When the Ti-Ta-Nb compound Ti10TaNb (C2/m, #12) ((001)-plane biaxial strain: +2.4%) is calculated with PBEsol, the atomic volume is 16.9 Å^3/atom. We ran LDA on CGa2S (I-42d, #122) and found that its ΔH_f is -0.17 eV/atom. When Mg4SSe3 (Amm2, #38) ((001)-plane biaxial strain: +3.6%) is calculated with vdW-DF-cx, the m_e* is 0.21 m_e. We ran MACE-MPA-0 (machine-learned potential) on Hf2ZrO (Cc) (+1% biaxial strain in the (001) plane) and found that its energy relative to the unstrained structure is 2.951 meV/atom and its mean in-plane stress (negative in compression) is 2.675 GPa. We ran LDA on the Pt-Cu-Al compound Pt2CuAl (Cmmm, #65) and found that its atomic volume is 13.4 Å^3/atom. As measured, AgAlSe2 (I-42d) has a volume of 23.83 Å³/atom (diffraction). When AgAlSe2 (silver aluminum diselenide) (R3m, #160) is calculated with PBEsol, the atomic volume is 24.7 Å^3/atom. We ran PBEsol on a two-dimensional crystal of Pt2SSe3 and found that its ΔH_f is -0.37 eV/atom. When Hf2Ti2Cr3N7 (hafnium titanium chromium nitride) (R3m, #160) (P = 6 GPa) is calculated with PBEsol+DMFT, the largest paramagnetic-state d-shell local moment at long times is 1.852 Bohr magnetons and the largest unscreened (instantaneous) d-shell local moment is 2.404 Bohr magnetons. We ran LDA on S3SeSnV (Pm, #6) (in the unit cell of TaSnS3Se) and found that its magnetic moment is 0.11 μB/atom. We ran MS2 on KSc2NbO6 (potassium scandium niobium oxide) (R3, #146) and found that its calculated bandgap energy is 3.91 eV. We ran PET-MAD-S 1.6 (machine-learned potential) on PbCdSn2Se4 (lead cadmium tin selenide) (P2/m, #10) and found that its atomic volume is 26.8 Å^3/atom. When K2TlPO4 (Imm2) (-1.5% biaxial strain in the (001) plane) is calculated with HLE17 (remark: doubtful), the m_e* is 1.23 m_e. When the U-Ga compound UGa (P-6m2, #187) is calculated with MACE-MPA-0 (machine-learned potential), the energy relative to the Cmmm phase is -142.9 meV/atom. We ran r2SCAN on Rb2SBr4 (I4/mmm) (+3% shear strain between [100] and [001]) and found that its calculated bandgap energy is 2.10 eV. When Bi3SbSe2Te4 (Pm) (+1% biaxial strain in the (010) plane) is calculated with r2SCAN50, the calculated bandgap energy is 2.29 eV. We ran PBEsol on K5H4Br (R-3m) and found that its atomic volume is 24.7 Å^3/atom.